NaAl₂Ge in I4/mmm
functional: r2SCAN
formation energy per atom: -0.15 eV/atom

beta-Mn-type Mo₃Al₂C
functional: r2SCAN
formation energy per atom: -0.20 eV/atom

ScReC₂ in P6₃/mmc
functional: r2SCAN
formation energy per atom: -0.45 eV/atom

Pd₂AgH₂ in P3̄m1
functional: r2SCAN
formation energy per atom: -0.08 eV/atom

CaPd₂Al₂ in I4/mmm
functional: r2SCAN
formation energy per atom: -0.74 eV/atom

BaF₂ in P6̄2m
functional: r2SCAN
formation energy per atom: -4.16 eV/atom
measured: BaF2 (Fm-3m): formation enthalpy = -1209 kJ/mol (298 K, experimental value from the JANAF tables)

Rb2Ge2Si2O7 in P-3m1
functional: r²SCAN+rVV10
formation energy per atom: -2.40 eV/atom

Cs₂InBrF₄ in P4/mmm
functional: r²SCAN+rVV10
formation energy per atom: -2.74 eV/atom

Pb₃O₂(CO₃) in Pnma
functional: r²SCAN+rVV10
formation energy per atom: -1.42 eV/atom
measured: formation enthalpy = -273 kcal/mol (298 K)

Li₂AuSb in F4̄3m
functional: r2SCAN
formation energy per atom: -0.58 eV/atom

RbBeAs in C2/m
functional: HSE06
formation energy per atom: -0.48 eV/atom

LiCa2Pd2 in Immm
functional: r2SCAN
formation energy per atom: -0.60 eV/atom

RbAgBr₂ in Cmcm
functional: r²SCAN+rVV10
formation energy per atom: -1.19 eV/atom

Li₂TlSb in Fm3̄m
functional: r2SCAN
formation energy per atom: -0.47 eV/atom

KSn₂Br₅ in I4/mcm
functional: r²SCAN+rVV10
formation energy per atom: -1.14 eV/atom

Zr₆NiTe₂ in P6̄2m
functional: r2SCAN
formation energy per atom: -0.66 eV/atom

LiRhN in P-6m2
functional: PBEsol
formation energy per atom: -0.04 eV/atom

Ca₆Ti₅GeO₁₈ in P2₁
functional: r2SCAN
formation energy per atom: -3.29 eV/atom

MnP-type PdSn
functional: r²SCAN+rVV10
formation energy per atom: -0.53 eV/atom

Tb₂GeTe in R3̄m
functional: r2SCAN
formation energy per atom: -1.43 eV/atom

PaIrGa2 in Cmcm
functional: PBEsol
formation energy per atom: -0.64 eV/atom

Lu₃AlO₆ in R3̄
functional: r2SCAN
formation energy per atom: -3.71 eV/atom

YBiO₂Te in I4mm
functional: r2SCAN
formation energy per atom: -2.10 eV/atom

RbTlC₄O₄ in C2/m
functional: r2SCAN
formation energy per atom: -0.83 eV/atom

Li₃GaF₆ in C2/m
functional: PBEsol
formation energy per atom: -2.83 eV/atom

InSnSeCl in Pmn2₁
functional: rev-vdW-DF2
formation energy per atom: -0.72 eV/atom

CaPb₃F₈ in I4/mmm
functional: r2SCAN
formation energy per atom: -2.97 eV/atom

Ti₂NiH₄ in I4/mmm
functional: PBE
formation energy per atom: -0.37 eV/atom

LiUO2(BO3) in P1
functional: r²SCAN+rVV10
formation energy per atom: -2.90 eV/atom

AgSiP in R3m
functional: HSE06
formation energy per atom: -0.09 eV/atom

BaMg2CoH8 in Pmmm
functional: r²SCAN+rVV10
formation energy per atom: -0.38 eV/atom

Ca₂RuRh₃ in R3̄m
functional: r²SCAN+rVV10
formation energy per atom: -0.29 eV/atom